YTaO4 (yttrium orthotantalate) in P21
functional: PBE
closest atom–atom distance: 1.956 Å

HgMg3S2Se2 in P3m1, (11-20)-oriented surface, slab thickness = 6.2 Å
functional: r2SCAN+D3(BJ)
remark: doubtful: it includes the strain energy of another functional's geometry
E_surf: 0.60 J/m²

EuS in Fm-3m, (001) surface, 11.4 Å film
functional: PBEsol
mean nearest-neighbour distance: 2.820 Å
vertical distance between the film's topmost and bottommost nuclei: 8.664 Å
closest atom–atom distance: 2.783 Å

AlAs (aluminium arsenide) in I-4m2, neutral arsenic vacancy, 32-atom supercell at +1.5% equibiaxial strain parallel to (001), As-rich growth conditions
functional: PBE
ΔEf: 4.25 eV

CuSnP2 (copper tin phosphide) in I-42d
functional: PET-OMAD-S (machine-learned potential)
formation energy: -0.01 eV/atom

WMoS4 in C2/m, sheet, 1 layer
functional: vdW-DF-cx
remark: doubtful: it includes the strain energy of another functional's geometry
formation energy: -1.00 eV/atom

TiNbCu4 intermetallic in Amm2, (110)-oriented surface, slab thickness = 7.7 Å
functional: PBEsol
work function: 3.92 eV

Mg3Se2S in Cmc21, (010)-oriented surface, slab thickness = 10.8 Å
functional: r2SCAN
conduction band minimum below the vacuum level: 3.13 eV

Cd4SSeTe2 in Cm, (010)-oriented surface, slab thickness = 11.0 Å
functional: PBE
theoretical bandgap energy: 1.26 eV

Na3Li3Sb2 (sodium lithium antimonide) in P3m1, (11-20)-oriented surface, slab thickness = 10.1 Å
functional: PBE
conduction band minimum below the vacuum level: 2.67 eV

rocksalt stannous telluride in Fm-3m, (001)-oriented surface, slab thickness = 15.7 Å
functional: PET-OMat-S (machine-learned potential)
E_surf: 0.15 J/m²

herzenbergite (stannous sulfide)
functional: PBE
average volume per atom: 25.5 Å³/atom
measured: volume 24.19 Å³/atom (diffraction)